{"compound": "SrZrO3", "space_group": "Pnma", "system": "-1% biaxial strain in the (001) plane", "method": "HSE06 hybrid DFT", "computed band-gap energy [eV]": 5.36}
{"compound": "TaMoW₈", "space_group": "P-1, triclinic", "method": "rev-vdW-DF2", "computed band-gap energy [eV]": 0.00}
{"compound": "RbMgCuSe₂", "space_group": "P2/c, monoclinic", "system": "constrained to the KMgCuSe₂ lattice", "method": "DFT (PBEsol)", "computed band-gap energy [eV]": 2.07}
{"compound": "Ti2AlN", "space_group": "P63/mmc", "system": "+1% uniaxial strain along [1-100]", "method": "HISS", "computed band-gap energy [eV]": 0.00, "expt.": "unstrained Ti2AlN (MAX phase, P63/mmc): band gap = 0 eV (a metal, no gap)"}
{"compound": "V", "space_group": "Im-3m, cubic", "method": "HSE06 hybrid DFT", "computed band-gap energy [eV]": 0.00, "expt.": "band gap = 0 eV (a metal, no gap)"}
{"compound": "MgPb₅SSe₅", "space_group": "P2/m, monoclinic", "system": "under biaxial strain of +4.5% in the (001) plane, other dimensions fixed", "method": "GLLB-SC", "computed band-gap energy [eV]": 1.40}
{"compound": "Ag2InAlS2Se2", "space_group": "P1", "method": "evGW0@PBEsol", "computed band-gap energy [eV]": 1.80}
{"compound": "ordered AuAl₀.₅Ga₀.₅S₂", "space_group": "I-4, tetragonal", "method": "HSE06 hybrid DFT", "computed band-gap energy [eV]": 1.48}
{"compound": "InAl3N2As2", "space_group": "Cm", "system": "on the lattice of GaAl3N2As2", "method": "HSE06 hybrid DFT", "computed band-gap energy [eV]": 0.00}
{"compound": "ordered In₀.₇₅Ga₀.₂₅P₀.₅Sb₀.₅", "space_group": "Pmm2, orthorhombic", "method": "r2SCAN meta-GGA", "remark": "doubtful: the gap is so narrow that the bands may be crossed or inverted", "computed band-gap energy [eV]": 0.08}
{"compound": "gamma-TeO₂", "method": "DD-PBE0", "computed band-gap energy [eV]": 4.72, "expt.": "TeO2 (P41212): band gap = 3.58 eV (powder, 295 K, diffuse reflectance)"}
{"compound": "OsRuFe₂P₈", "space_group": "C2/m, monoclinic", "method": "HSE06 hybrid DFT", "computed band-gap energy [eV]": 1.23}